formula; symmetry; case; method; calculated E_g [eV]; lab value
BeHg₂Te₅Zn₂; Pm, monoclinic; -; WC; 0.32; -
Cu3TaSSe3; R3m; -; HSE; 2.52; -
BLaNRh; P4/nmm, tetragonal; -; MS0; 0.00; -
NiRu₂; Cmcm, orthorhombic; -; HSE; 0.00; -
Ni₁₃V₂; P1̄, triclinic; -; HISS; 0.00; -
sodium peroxide (NaO); Immm, orthorhombic; (010) face, 12.1 Å film; MGGAC; 2.30; -
zirconium dodecaboride (ZrB₁₂); Fm3̄m, cubic; (001) face, 11.0 Å film; r²SCAN; 0.00; bulk ZrB12 (Fm-3m): band gap 0 eV (a metal, no gap)
Ga₃MnY₂; P6₃/mmc, hexagonal; -; HSEsol; 0.00; -
HfSe₆Sn₂; P3̄1m, trigonal; 2D form, 3 layers; DFT-LDA; 0.18; -
monoclinic zinc molybdate; -; (110) face, 7.2 Å film; HISS; 4.72; bulk ZnMoO4 (P2/c): band gap 3.17 eV (powder, diffuse reflectance)
Ir₃Pt; P4/mmm, tetragonal; (110) face, 7.7 Å film; HSE; 0.00; -
Hf₂NNiZn; P4/nmm, tetragonal; -; r²SCAN+rVV10; 0.00; -
FeGa₂Y₈; C2/m, monoclinic; (110) face, 14.3 Å film; HSE; 0.00; -
Sr2CN2F2; P-3m1; (11-20) surface, 6.0 Å film; HSE; 3.48; -
La₃N₂S; P3̄m1, trigonal; (112̄0) face, 7.6 Å film; HSE; 0.00; -
BrSbSr₂; -; (001)-oriented film, about 10 Å thick ({100} on the underlying cubic axes); HISS; 1.83; -